Computed values

* 3R-WS2 (R3m), -1.2% uniaxial strain along [1-100]: GFN1-xTB (tight binding) (remark: doubtful: it relaxed to a cell whose proportions differ from the given one's by over 8%) volume 16.8 Å^3/atom [experimental value: unstrained WS2 (R3m): volume 17.74 Å³/atom (diffraction)]
* rock-salt ZrN (Fm-3m): PET-MAD-S 1.6 (machine-learned potential) volume 12.2 Å^3/atom [experimental value: volume 11.99 Å³/atom (diffraction)]
* monoclinic Ag₄InTe₈Y₃ (No. 12): MACE-MPA-0 (machine-learned potential) (remark: doubtful) volume 38.2 Å^3/atom
* trigonal Al₄AsB₂P₅ (No. 156): HSE06 volume 17.9 Å^3/atom
* tetragonal Al₅PdY (No. 123): r2SCAN volume 18.2 Å^3/atom
* orthorhombic Ag₂GeS₂Se₂Zn (No. 42): PET-OMat-S (machine-learned potential) volume 23.8 Å^3/atom
* hexagonal Al₄Ge₂La₃ (No. 189): LAK volume 23.7 Å^3/atom
* InAl2NP2 (Imm2), at 2 GPa: AM05 volume 18.1 Å^3/atom
* cubic Al₃Pd₂Sn (No. 224): PET-OMAD-S (machine-learned potential) volume 18.2 Å^3/atom
* ilmenite O₃SnZn: r2SCAN volume 11.4 Å^3/atom
* rhombohedral Al₇Bi₂P₃Sb₂ (No. 160): PET-OMAD-S (machine-learned potential) volume 25.7 Å^3/atom
* BaHBrCl (Pm), -1% biaxial strain in the (001) plane: r²SCAN+D4 volume 26.6 Å^3/atom